DFT results

1. MnFeCo6Ga4 (Cmmm), 1 + 1 superlattice: PET-OMat-S (machine-learned potential) volume 11.9 Å³ per atom
2. Fe₃Pd₂Pt₂Ni (I4mm), (1,1) superlattice: EAM (force field) volume 13.0 Å³ per atom
3. HfNbCr₄ (F4̄3m): hybrid DFT (HSE06) energy of formation 0.66 eV per atom
4. TiPtNiCd (I4̄m2): r2SCAN-L (remark: doubtful: it includes the strain energy of another functional's geometry) energy of formation -0.40 eV per atom
5. hexagonal close-packed Al: HISS elastic constant C33 127.2 GPa, elastic constant C44 14.75 GPa, Poisson's ratio (Hill average) 0.376, longitudinal speed of sound in a polycrystal 6.419 km/s, transverse speed of sound in a polycrystal 2.867 km/s, elastic Debye temperature 380.6 K [measured: Al (Fm-3m): Poisson's ratio 0.33 (>99.5% pure), longitudinal speed of sound 6.35 km/s (commercial purity 1100-O), transverse speed of sound 3.08 km/s (293 K, isotropic solid), Debye temperature 428 K (compiled low-temperature limit)]
6. CaPdAlSi (R3m): DFT (PBEsol) density of states within about 0.4 eV of the Fermi level 0.442 states/eV per atom
7. Hf₄MnFeIr₂ (P4/mmm), (1,1) superlattice: SevenNet-0 (machine-learned potential) volume 16.7 Å³ per atom
8. Ru₂Al₃ (I4/mmm): BEEF-vdW energy of formation -0.71 eV per atom
9. HfRh (Pm3̄m): PET-OMat-S (machine-learned potential) volume 17.4 Å³ per atom [measured: volume 16.80 Å³/atom (diffraction)]
10. post-perovskite CaSnO₃: hybrid DFT (HSE06) calculated band gap 4.38 eV [measured: CaSnO3 (Pnma): band gap 4.6 eV (powder, diffuse reflectance)]
11. RbZnP (P6₃/mmc): DFT (PBEsol) (remark: doubtful) mean electronic relative permittivity 8.415, long-wavelength refractive index (mean over directions) 2.901
12. MoPdPt (Cmme), (2,2) superlattice: EAM (force field) shear modulus (Hill average) 35.69 GPa, Young's modulus (Hill average) 100.1 GPa, Poisson's ratio (Hill average) 0.402, longitudinal speed of sound in a polycrystal 3.917 km/s, transverse speed of sound in a polycrystal 1.583 km/s, elastic Debye temperature 214.3 K